First-principles data

formula & space group & theory & remark & result & measured \\
\hline
As3CoMgO12Ti & No. 161 & r²SCAN+U & - & largest atomic magnetic moment 3.03 μB; magnetisation μ$_{0M}$ 0.00 T; lowest energy among non-FM spin configurations, referenced to FM -28 meV per magnetic atom & - \\
TmCrB4 & Pbam & r²SCAN & 4f moments left out & largest atomic magnetic moment 1.56 μB; magnetisation μ$_{0M}$ 0.00 T; spin polarization ratio at the Fermi energy (absolute value) 0.00 %; lowest energy among non-FM spin configurations, referenced to FM -205 meV per magnetic atom & - \\
Tm2Hg & I4/mmm & r²SCAN+rVV10 & 4f moments left out & largest atomic magnetic moment 0.27 μB; magnetisation μ$_{0M}$ 0.18 T; spin polarization ratio at the Fermi energy (absolute value) 3 %; lowest energy among non-FM spin configurations, referenced to FM 5 meV per magnetic atom & - \\
GaCrSe3 & Pnma & r²SCAN & - & largest atomic magnetic moment 2.94 μB; magnetisation μ$_{0M}$ 0.00 T; lowest energy among non-FM spin configurations, referenced to FM -3 meV per magnetic atom & - \\
tetragonal BaLaO & P4/nmm & r²SCAN & - & largest atomic magnetic moment 0.15 μB; spin polarization ratio at the Fermi energy (absolute value) 0.00 % & - \\
rhombohedral Y$_3$VO$_6$ & R$\bar{3}$ & r²SCAN & the magnetic order is undecided & largest atomic magnetic moment 1.58 μB; magnetisation μ$_{0M}$ 0.17 T; lowest energy among non-FM spin configurations, referenced to FM 0.0 meV per magnetic atom & - \\
rhombohedral Ce$_2$SeF$_4$ & R$\bar{3}$m & r²SCAN+D4 & the magnetic order is undecided & largest atomic magnetic moment 0.95 μB; magnetisation μ$_{0M}$ 0.00 T & - \\
orthorhombic CrOF & Pmmn & r²SCAN+rVV10 & - & largest atomic magnetic moment 2.43 μB; magnetisation μ$_{0M}$ 0.00 T; lowest energy among non-FM spin configurations, referenced to FM -1 meV per magnetic atom & - \\
monoclinic Cd$_2$MnS$_3$ & Cm & r²SCAN & - & largest atomic magnetic moment 4.22 μB; magnetisation μ$_{0M}$ 0.00 T; lowest energy among non-FM spin configurations, referenced to FM -63 meV per magnetic atom & - \\
monoclinic Mn$_5$Al & C2/m & r²SCAN & - & largest atomic magnetic moment 3.72 μB; magnetisation μ$_{0M}$ 0.00 T; spin polarization ratio at the Fermi energy (absolute value) 0.00 % & - \\
monoclinic AgMn(PO$_4$)$_2$ & C2/m & r²SCAN+U & - & largest atomic magnetic moment 2.60 μB; magnetisation μ$_{0M}$ 0.00 T; lowest energy among non-FM spin configurations, referenced to FM -34 meV per magnetic atom & - \\
trigonal Mn$_3$Se$_2$S$_4$ & P3m1 & r²SCAN & the magnetic order is undecided & largest atomic magnetic moment 3.10 μB; magnetisation μ$_{0M}$ 0.57 T; spin polarization ratio at the Fermi energy (absolute value) 94 %; lowest energy among non-FM spin configurations, referenced to FM 1 meV per magnetic atom & - \\
Y6FeBi2 & P-62m & r²SCAN & - & largest atomic magnetic moment 2.80 μB; magnetisation μ$_{0M}$ 0.02 T; spin polarization ratio at the Fermi energy (absolute value) 2 % & - \\
orthorhombic Na$_2$HgF$_6$ & Pnnm & r²SCAN & - & largest atomic magnetic moment 0.58 μB; magnetisation μ$_{0M}$ 0.16 T; lowest energy among non-FM spin configurations, referenced to FM 2 meV per magnetic atom & - \\
tetragonal ZrVO$_4$ & I4$_1$/a & r²SCAN+U & the magnetic order is undecided & largest atomic magnetic moment 0.76 μB; magnetisation μ$_{0M}$ 0.18 T; lowest energy among non-FM spin configurations, referenced to FM 1 meV per magnetic atom & - \\
hexagonal La$_2$Ni$_3$Ga & P6$_3$/mmc & r²SCAN & the magnetic order is undecided & largest atomic magnetic moment 0.30 μB; magnetisation μ$_{0M}$ 0.03 T; spin polarization ratio at the Fermi energy (absolute value) 18 %; lowest energy among non-FM spin configurations, referenced to FM 1 meV per magnetic atom & - \\
monoclinic KNiSbO$_4$ & Cm & r²SCAN+U & - & largest atomic magnetic moment 1.68 μB; magnetisation μ$_{0M}$ 0.00 T; lowest energy among non-FM spin configurations, referenced to FM -5 meV per magnetic atom & - \\
monoclinic FePO$_4$·H$_2$O & C2/c & r²SCAN+U & - & largest atomic magnetic moment 3.99 μB; magnetisation μ$_{0M}$ 0.00 T; lowest energy among non-FM spin configurations, referenced to FM -22 meV per magnetic atom & - \\
orthorhombic Sc$_4$O & Cmce & r²SCAN+rVV10 & the magnetic order is undecided & largest atomic magnetic moment 0.23 μB; magnetisation μ$_{0M}$ 0.30 T; spin polarization ratio at the Fermi energy (absolute value) 50 %; lowest energy among non-FM spin configurations, referenced to FM 3 meV per magnetic atom & - \\
triclinic SrV$_2$(PO$_4$)$_2$F$_2$ & P1 & r²SCAN+U & the magnetic order is undecided & largest atomic magnetic moment 1.55 μB; magnetisation μ$_{0M}$ 0.25 T; lowest energy among non-FM spin configurations, referenced to FM 1 meV per magnetic atom & - \\
tetragonal BaCo$_2$Ge$_2$ & I4/mmm & r²SCAN & - & largest atomic magnetic moment 1.30 μB; magnetisation μ$_{0M}$ 0.00 T; spin polarization ratio at the Fermi energy (absolute value) 0.00 %; lowest energy among non-FM spin configurations, referenced to FM -26 meV per magnetic atom & - \\
tetragonal CaRhBi$_2$ & P4/nmm & r²SCAN & the magnetic order is undecided & largest atomic magnetic moment 0.35 μB; magnetisation μ$_{0M}$ 0.04 T; spin polarization ratio at the Fermi energy (absolute value) 10 %; lowest energy among non-FM spin configurations, referenced to FM 0.0 meV per magnetic atom & - \\
calcite-type vanadium borate & - & r²SCAN+U & - & largest atomic magnetic moment 1.61 μB; magnetisation μ$_{0M}$ 0.52 T; lowest energy among non-FM spin configurations, referenced to FM 7 meV per magnetic atom & saturation moment per atom 0.362 μB (single crystal, static magnetisation) \\
Ba6IrO2 & C2/c & r²SCAN & - & largest atomic magnetic moment 0.02 μB; magnetisation μ$_{0M}$ 0.02 T; spin polarization ratio at the Fermi energy (absolute value) 9 % & - \\